Crystal & Space group & System & Method & Remark & Volume [Å³ per atom] & expt. \\
\hline
MnCdTe$_{2}$ & Cm, no. 8 & ε_[100] = -1.5%, uniaxial & SevenNet-l3i5 (machine-learned potential) & - & 34.0 & - \\
CuRu & Pm$\bar{3}$m, no. 221 & - & PET-OMat-S (machine-learned potential) & - & 12.9 & - \\
scandium antimonide & P6$_{3}$/mmc, no. 194 & - & PET-OMat-S (machine-learned potential) & - & 31.7 & ScSb (Fm-3m): volume 25.05 Å³/atom (diffraction) \\
ordered Mg$_{0.25}$Zn$_{0.75}$O & Cm, no. 8 & - & PET-OMat-S (machine-learned potential) & - & 12.4 & - \\
ordered ScIn$_{0.5}$Ga$_{0.5}$O$_{3}$ & R3, no. 146 & ε_[0001] = -3%, uniaxial & PBEsol & - & 11.2 & - \\
aluminum arsenide & - & - & rSCAN & - & 22.9 & volume 22.67 Å³/atom (diffraction) \\
Fe$_{5}$Y & P6/mmm, no. 191 & -1% isotropic strain within the (0001) plane & PBEsol & - & 13.2 & unstrained Fe5Y (P6/mmm): volume 13.90 Å³/atom (diffraction) \\
Al$_{6}$WTa & P4/mmm, no. 123 & - & PET-MAD-S 1.6 (machine-learned potential) & - & 15.2 & - \\
CoAg2Cu5 & P3m1 & - & PBE & - & 13.5 & - \\
ordered Rb$_{0.5}$Li$_{0.5}$HO & Pm, no. 6 & - & MACE-MPA-0 (machine-learned potential) & - & 15.0 & - \\
R8 silicon & R$\bar{3}$, no. 148 & -1% isotropic strain within the (0001) plane & spline MEAM (force field) & doubtful: this method may have relaxed the cell to another structure than the given one & 17.0 & unstrained Si (Fd-3m): volume 20.02 Å³/atom (298 K, diffraction) \\
HTT lanthanum cuprate & - & +1% isotropic strain within the (001) plane & SevenNet-0 (machine-learned potential) & - & 13.8 & unstrained La2CuO4 (Cmce): volume 13.58 Å³/atom (diffraction) \\
ordered Si$_{0.5}$Ge$_{0.5}$ & Cm, no. 8 & ε_[010] = +2.4%, uniaxial & Tersoff (force field) & - & 21.6 & - \\
Ba2SrTi3O9 & P4mm & +1.6% biaxial strain in the (001) plane & rigid-ion Morse (force field) & - & 12.8 & - \\
ScGa2Al3N6 & P3m1 & - & PBEsol & - & 11.4 & - \\
ordered Hf$_{0.75}$Ti$_{0.25}$O$_{2}$ & I$\bar{4}$2m, no. 121 & at a pressure of 16 GPa & PBEsol & - & 10.1 & - \\
ordered Mo$_{2}$Se$_{0.5}$S$_{0.5}$ & P3m1, no. 156 & - & rev-vdW-DF2 & - & 16.1 & - \\
ordered Cd$_{0.5}$Hg$_{0.5}$S & P3m1, no. 156 & +0.75% isotropic strain within the (0001) plane & PBEsol & - & 25.4 & - \\
InSc$_{6}$YN$_{8}$ & Cmmm, no. 65 & +3% isotropic strain within the (001) plane & PBE & - & 12.7 & - \\
magnesium silicon nitride & P3m1, no. 156 & - & PBE & - & 11.1 & - \\
CrTe2 & Pa-3 & spins alternating (111) planes & PBEsol & - & 22.9 & - \\
HgPbSSe & P4/mmm, no. 123 & - & LDA & - & 23.4 & - \\
MoSeTe & P$\bar{6}$m2, no. 187 & P$\bar{6}$m2 ordering, 0% unlike pairs & PBE+D3(BJ) & - & 21.8 & - \\
zinc-blende beryllium oxide & - & +0.8% isotropic strain within the (111) plane & WC & - & 7.0 & unstrained BeO (P63mc): volume 6.90 Å³/atom (diffraction) \\
InAlAs2 & P4/mmm & - & PET-OMat-S (machine-learned potential) & - & 21.3 & - \\
rhombohedral antimony selenide & - & - & PET-OMAD-S+D3(BJ) (machine-learned potential) & - & 24.8 & Sb2Se3 (Pnma): volume 26.92 Å³/atom (diffraction) \\
beta-germanium nitride & P6$_{3}$/m, no. 176 & initial space group P63/m & r²SCAN+rVV10 & - & 12.5 & - \\
ordered GaAs$_{0.75}$Sb$_{0.25}$ & Pmm2, no. 25 & - & PET-OMat-S (machine-learned potential) & - & 25.3 & - \\
MnCoNi6 & R-3m & - & MEAM (force field) & - & 11.2 & - \\
Ba2TiSnO6 & P4/mmm & +1.5% uniaxial strain along [110] & LAK & - & 13.9 & - \\
TiWSi$_{2}$ & Pmc2$_{1}$, no. 26 & +1% isotropic strain within the (001) plane & PET-OMat-S (machine-learned potential) & - & 14.6 & - \\
hafnium ditelluride & Fd$\bar{3}$m, no. 227 & - & PET-OMAD-S (machine-learned potential) & - & 29.4 & - \\